Crystal  Space group  System  Method  Remark  Result  measured
V<sub>3</sub>Ir  No. 223  at the lattice parameters of Ti<sub>3</sub>Ir  DFT (PBE)  -  computed band gap 0.00 eV  unstrained V3Ir (A15, Pm-3n): band gap = 0 eV (a metal, no gap)
Sn<sub>3</sub>Zn<sub>5</sub>Se<sub>7</sub>Te  No. 6  -  DFT (LDA)  doubtful  mean electron mass 0.36 m_e  -
Co3NiSi8  Cmmm  +1% uniaxial strain along [010]  DFT (PBEsol)  -  density of states within about 0.4 eV of the Fermi level 0.259 states/eV per atom; energy relative to the unstrained cell 0.493 meV/atom; uniaxial stress, positive in tension 1.371 GPa  -
aluminum chloride  -  sheet, +2% equibiaxial in-plane strain  DFT (PBEsol)  -  electron affinity 2.41 eV  -
Mn2CoCuSb2  P-4m2  -  revPBE  -  net moment 1.33 μB/atom  -
Ba<sub>4</sub>CaSn<sub>5</sub>O<sub>15</sub>  No. 123  -  DFT (PBE)  doubtful  hole mass (harmonic mean over directions) 1.221 m_e  -
Pb<sub>2</sub>MnCdO<sub>4</sub>  No. 123  -  LAK  -  density of states within about 0.4 eV of the Fermi level 0.111 states/eV per atom; largest spin moment on one atom 2.897 μB  -
Si<sub>3</sub>GeP<sub>4</sub>SeO  No. 1  -  MACE-MPA-0 (machine-learned potential)  -  shear modulus (Hill average) 27.38 GPa; Young's modulus (Hill average) 68.24 GPa; Poisson's ratio (Hill average) 0.246; longitudinal speed of sound in a polycrystal 5.144 km/s; transverse speed of sound in a polycrystal 2.984 km/s; elastic Debye temperature 361.5 K  -
rhombohedral bismuth ferrite  -  P = 10 GPa  DFT (PBEsol)  -  volume 11.2 Å³/atom  BiFeO3 (R3c) at ambient pressure: volume = 12.48 Å³/atom (diffraction)
skutterudite iron triantimonide  -  at the lattice parameters of RhSb<sub>3</sub>  DFT (PBEsol)  -  mean distance to the nearest neighbour 2.567 Å; mean distance from the Fe site to its 6 nearest neighbours 2.567 Å  -
Cd<sub>2</sub>MnZnTe<sub>4</sub>  No. 8  -  DFT (PBEsol)  -  energy of formation -0.18 eV/atom  -
Zr<sub>2</sub>N<sub>2</sub>O  No. 139  -  DFT (PBE)  -  energy of formation -2.12 eV/atom  -